First-principles data

ordered Ta1.5Nb3.5Pd8 (space group Pmmm, orthorhombic); r²SCAN; volume 15.8 Å³/atom
TlPbHgIn5(OH)16F8 (space group P-1); HSE06+D3; volume 10.6 Å³/atom
NaNb3O8 (space group Pmmn, orthorhombic); HSE; volume 14.3 Å³/atom; vs experiment: volume 14.05 Å³/atom (diffraction)
Nb5NiGe3 (space group P6_3/mcm, hexagonal); r²SCAN; volume 16.0 Å³/atom
Sr23HgSi8O40 (space group P2, monoclinic); r²SCAN; volume 14.5 Å³/atom
CsAlO2 (space group Fd-3m); r²SCAN; volume 16.8 Å³/atom; vs experiment: volume 16.60 Å³/atom (diffraction)
BaLaAlTiO6 (space group F-43m, cubic); r²SCAN; volume 11.8 Å³/atom
NaHfAu2 (space group P4/nmm, tetragonal); r²SCAN; volume 21.3 Å³/atom
Ba26YO26N (space group I4mm); r2SCAN0; volume 20.8 Å³/atom
BaZnAlF7 (space group C2/c); r²SCAN; volume 12.6 Å³/atom
FeTi4Sn3O16 (space group Cmmm, orthorhombic); r2SCAN+U; volume 11.1 Å³/atom
Ir2AgP2Cl (space group I4/mmm, tetragonal); r²SCAN; volume 19.4 Å³/atom